Computed values

LiMgSc$_{8}$Cd$_{2}$Zn$_{4}$ (P2/m, No. 10) by DFT-PBEsol => mean atomic volume 20 Å³ per atom
Fe$_{4}$CoPd$_{3}$ (P4/mmm, No. 123) by DFT-PBEsol => mean atomic volume 13 Å³ per atom
Na$_{2}$Hg$_{2}$CaBi$_{2}$ (R$\bar{3}$m, No. 166) by DFT-PBEsol => mean atomic volume 29 Å³ per atom
ordered AlTe$_{0.5}$Se$_{0.5}$ (P3m1, No. 156) by sX-LDA => mean atomic volume 27 Å³ per atom
ordered Ag$_{2}$In$_{0.5}$Ga$_{0.5}$ (Cmcm, No. 63) by HSE12s => mean atomic volume 19 Å³ per atom
stannite Cu2CdSiTe4 (I-42m) by DFT-PBEsol => mean atomic volume 27 Å³ per atom
In4GaN5 (I-4) by HSE12 => mean atomic volume 14 Å³ per atom
HfGe$_{3}$O$_{8}$ (Cc, No. 9) by DFT-HSE06 => mean atomic volume 10 Å³ per atom
PdPt$_{2}$ (C2/m, No. 12) by DFT-r2SCAN => mean atomic volume 15 Å³ per atom
Fe2CoPd3 (P2/m) by DFT (LDA) => mean atomic volume 13 Å³ per atom
TlSe-type In$_{0.5}$Ga$_{0.5}$Se (I4/mcm, No. 140), +0.8% uniaxial strain along [110] by DFT-r2SCAN => mean atomic volume 26 Å³ per atom
C$_{20}$H$_{20}$F$_{6}$O$_{4}$PS$_{12}$ (P$\bar{1}$, No. 2) by r2SCAN+D3(BJ) => mean atomic volume 12 Å³ per atom [experiment: volume 12.20 Å³/atom (293 K, diffraction)]
In$_{5}$GaP$_{6}$ (P3m1, No. 156) by DFT-PBEsol => mean atomic volume 25 Å³ per atom
Al2SbP (I-42d), at 0.5 GPa by DFT-HSE06 => mean atomic volume 26 Å³ per atom
Y$_{4}$CoRhPd (P2/m, No. 10) by DFT-r2SCAN => mean atomic volume 22 Å³ per atom
RuTiTaO$_{6}$ (P4$_{2}$nm, No. 102), -1.5% biaxial strain in the (001) plane by PET-OMat-S (machine-learned potential) => mean atomic volume 11 Å³ per atom
Ti$_{2}$PtNiSi$_{2}$ (R3m, No. 160), +2.4% uniaxial strain along [11-20] by BLYP => mean atomic volume 17 Å³ per atom
KGaS$_{2}$ (C2, No. 5) by DFT-PBEsol => mean atomic volume 30 Å³ per atom
Rb$_{4}$AuH$_{3}$ (Fmmm, No. 69) by DFT-PBEsol => mean atomic volume 30 Å³ per atom
Sn$_{2}$TiSSe$_{5}$ (P3m1, No. 156) by DFT (LDA) => mean atomic volume 23 Å³ per atom
Fe$_{12}$NiPd$_{3}$ (Pm$\bar{3}$m, No. 221) by EAM (force field) => mean atomic volume 12 Å³ per atom
CsAgC2 (P42/mmc) by DFT-PBEsol => mean atomic volume 29 Å³ per atom
MgGeZnSe$_{3}$ (P3m1, No. 156), at 1 GPa by DFT-HSE06 => mean atomic volume 20 Å³ per atom
CeSeF (P4/nmm) by vdW-DF2 => mean atomic volume 22 Å³ per atom
ZrTa$_{3}$Pt$_{2}$Ge$_{4}$ (P1, No. 1), P1 order with 50% unlike pairs by DFT-r2SCAN => mean atomic volume 17 Å³ per atom
RhSn$_{2}$ (Fm$\bar{3}$m, No. 225) by DFT-r2SCAN => mean atomic volume 21 Å³ per atom [experiment: RhSn2 (I4/mcm): volume 19.25 Å³/atom (diffraction)]
KNaMnH6 (I-4m2) by PET-OMat-S (machine-learned potential) => mean atomic volume 13 Å³ per atom
CO2 (Pbcn), at 0.5 GPa by HSE06+D3 => mean atomic volume 15 Å³ per atom [experiment: CO2 (Pa-3) at ambient pressure: volume 14.82 Å³/atom (150 K, diffraction)]
ScSbSe$_{3}$ (Cc, No. 9) by DFT-PBEsol => mean atomic volume 26 Å³ per atom
MoO$_{3}$ (Cmcm, No. 63), -1.6% biaxial strain in the (100) plane by r2SCAN+rVV10 => mean atomic volume 12 Å³ per atom [experiment: unstrained MoO3 (Pnma): volume 12.69 Å³/atom (diffraction)]
ordered Mg$_{0.5}$Zn$_{0.5}$O (R3m, No. 160) by DFT-PBEsol => mean atomic volume 12 Å³ per atom
MgZn$_{2}$O$_{3}$ (I$\bar{4}$m2, No. 119) by DFT-PBEsol => mean atomic volume 12 Å³ per atom